First-principles data

When OsMo3 (Pm-3n) is measured, the band gap is 0 eV (A15, a metal, no gap).
Task: estimate the r2SCAN result for A15 OsMo₃.
Answer: computed band-gap energy 0.00 eV

Q: What does r2SCAN give for GaHf₂Sb₃ (112) [#115]?
A: The E_surf is 1.06 J/m².

Task: estimate the r2SCAN result for Zr₂Hf₃N₄ (001) [#12].
Answer: workfunction 3.24 eV

Task: estimate the r2SCAN result for InZr₂Sc [#123].
Answer: formation energy per atom -0.29 eV/atom

Task: estimate the r2SCAN result for the (001) surface of Ti3IrN [Cmcm].
Answer: E_surf 2.42 J/m²

Task: estimate the r2SCAN result for Ir₄Fe₃ (107) [#139].
Answer: E_ad of F using r²SCAN -1.224 eV

Q: What does r2SCAN give for Au₃CsSi₂ (111) [#59]?
A: The E_surf is 0.56 J/m².

Task: estimate the r2SCAN result for GaZn₂Ca (001) [#38].
Answer: adsorption energy of the undissociated N₂ molecule with the r²SCAN meta-GGA -0.29 eV

Task: estimate the r2SCAN result for Cd₂CaP₂ [#164].
Answer: r2SCAN-calculated ε_inf 9.91

Q: What does PBEsol give for NbZr₃C₄ [#166]?
A: The formation energy per atom is -0.86 eV/atom.

Task: estimate the r2SCAN+rVV10 result for the (100) surface of CdBi2 [Pnnm].
Answer: E_surf 0.44 J/m²

Q: What does RPBE against the same mixture relaxed again give for TlCd₂Pd₅ [#139] (compare: mixture)?
A: The RPBE reaction energy for formation from the competing phases is 6 meV atom⁻¹.

Q: What does r2SCAN give for Pb₃Sr₅ [#140]?
A: The crystal density is 5.62 g/cm3, the decomposition energy (negative if stable) is 12 meV atom⁻¹, the crystal binding energy relative to isolated atoms is 2.89 eV/atom and the total DOS at the Fermi energy is 0.23 per eV per atom.

Q: What does r2SCAN+rVV10 give for ZnC2O4·2H2O [C2/c]?
A: The crystal density is 2.72 g/cm3, the decomposition energy (negative if stable) is 35 meV atom⁻¹ and the crystal binding energy relative to isolated atoms is 4.57 eV/atom.

Task: estimate the r2SCAN result for ScBi₃O₆ [#206].
Answer: crystal density 8.10 g/cm3, decomposition energy (negative if stable) 123 meV atom⁻¹ and crystal binding energy relative to isolated atoms 4.60 eV/atom

Task: estimate the r2SCAN result for Al₂Fe₃W [#65].
Answer: site magnetic moment (max.) 0.86 μB, J_s 0.00 T, magnitude of the spin polarisation of the Fermi-level density of states 0.00 % and energy by which FM order is favored over the best competing order -5 meV per magnetic atom

Q: What does HSEsol give for Sn₁₅TiMg₁₆As₁₆P₁₆ [#5]?
A: The formation energy per atom is -0.38 eV/atom.

Q: What does r2SCAN give for H₁₀B₂N₂ [#7]?
A: The crystal density is 0.94 g/cm3, the decomposition energy (negative if stable) is 54 meV atom⁻¹ and the crystal binding energy relative to isolated atoms is 3.58 eV/atom.

Q: What does HSE06 give for ScLa₃O₆ [#206]?
A: The computed band-gap energy is 3.93 eV.

Task: estimate the r2SCAN result for CuTi₄N₂ [#63].
Answer: bulk modulus B 205 GPa

Measurements on VCeO3 (Pnma) find a volume of 11.87 Å³/atom (diffraction).
Task: estimate the r2SCAN result for VCeO₃ [#62].
Answer: average volume per atom 11.9 A^3/atom

Experiment gives V3B2 (P4/mbm) a volume of 10.02 Å³/atom (diffraction).
Q: What does r2SCAN give for V₃B₂ [#127]?
A: The average volume per atom is 9.8 A^3/atom.

Q: What does r2SCAN give for Mg4HfN4 [P-1]?
A: The crystal density is 4.83 g/cm3, the decomposition energy (negative if stable) is 113 meV atom⁻¹ and the crystal binding energy relative to isolated atoms is 4.74 eV/atom.

Q: What does the study of a defect (r2SCAN, against HSE06's band edges) give for the Liᵢ defect in CuAg₂PS₄ [#82]?
A: The defect formation energy for a midgap Fermi level, minimized over the allowed atomic chemical potentials is 1.37 eV and the formation energy of the interstitial with the Fermi level at midgap, referenced to the pure element is -0.88 eV.

Task: estimate the r2SCAN result for Al₃YN₄ [#8].
Answer: r2SCAN-calculated ε_inf 5.02

Q: What does r2SCAN give for Ti₂ON [#123] (remark: the magnetic order is undecided)?
A: The site magnetic moment (max.) is 0.33 μB, the J_s is 0.00 T, the magnitude of the spin polarisation of the Fermi-level density of states is 0.00 % and the energy by which FM order is favored over the best competing order is -2 meV per magnetic atom.

Q: What does r2SCAN give for the (31-2) surface of Sc5Te4Se [C2/m]?
A: The E_surf is 0.46 J/m².

Q: What does HSE06 give for Pd₂Y₆C [#12]?
A: The crystal density is 5.62 g/cm3 and the decomposition energy (negative if stable) is 30 meV atom⁻¹.

Task: estimate the an optimally tuned hybrid with spin-orbit coupling result for Cd3BeO4 [Pmn21].
Answer: computed band-gap energy 2.34 eV

Q: What does r2SCAN give for GdTe₂ (112) [#129]?
A: The E_surf is 0.40 J/m².

Task: estimate the HSE06 result for MgBeSi2P4 [I-4].
Answer: computed minimum direct band gap 1.96 eV

Task: estimate the PBEsol result for Ta₂YN₄ [#63].
Answer: average volume per atom 11.5 A^3/atom